- Ni4Zn in R-3m, #166, uniaxial strain ∥ [0001]: -1.6%: DFT-PBE mean atomic volume 11.3 A^3/atom
- NiMn in R-3m, #166: WC total magnetic moment per atom 0.00 μB/atom
- cubic MoC in Fm-3m, #225: DFT-PBE ΔHf 0.09 eV/atom; vs observed: MoC (phase not stated): formation enthalpy -8.368 kJ/mol (298 K)
- Fe3NiN in Pm-3m, #221: PET-OMat-S (machine-learned potential) ΔHf -0.07 eV/atom
- In2PSb in P-4m2: DFT (LDA) lowest zone-center optical phonon frequency (negative if imaginary) 30.40 cm^-1
- ordered Sn0.5Ge0.25Si0.25Te2 in Pmmm, #47: DFT-PBEsol average DOS within approximately ±0.4 eV of the Fermi level 0.799 states/eV per atom
- ordered Na0.75Li0.25Br in P-43m, #215: PET-OMAD-S (machine-learned potential) mean atomic volume 32.0 A^3/atom
- ordered W0.5Mo0.5Se1.5Te0.5 in P3m1, #156, uniaxial strain ∥ [1-100]: -3%: PBE+D3(BJ) strain energy 10.83 meV/atom, σ_uniaxial (tensile > 0) -5.600 GPa
- LiReO4 in Fd-3m: DFT-PBE (remark: without LO-TO splitting) ω_max(Γ) 976 cm^-1
- ordered In0.875Al0.125N in Pm, #6, under biaxial strain of -0.5% in the (001) plane: DFT-r2SCAN mean atomic volume 14.8 A^3/atom
- Rb4Br3Cl in Pm-3m: DFT-PBE mean atomic volume 41.9 A^3/atom
- NbSeTe in P-6m2, #187, P-6m2 atomic arrangement with 5% mixed pairs: PET-OMat-S (machine-learned potential) (remark: doubtful: it includes the strain energy of another functional's geometry) energy relative to the P-6m2 ordering with 30% unlike pairs -7.830 meV/atom
- CaC2-II in C2/c, #15: PET-OMat-S (machine-learned potential) mean atomic volume 16.2 A^3/atom; vs observed: CaC2 (P-1): volume 16.32 Å³/atom (diffraction)
- NbWSi4 in Amm2, #38: PBE+rVV10L average DOS within approximately ±0.2 eV of the Fermi level 0.562 states/eV per atom
- Ti3CN2 in P-3m1: CHGNet 0.3.0 (machine-learned potential) (remark: without LO-TO splitting) ω_max(Γ) 564 cm^-1
- Zr3NbO8 in Pmm2, #25: DFT-r2SCAN (remark: doubtful: it includes the strain energy of another functional's geometry) ΔHf -3.45 eV/atom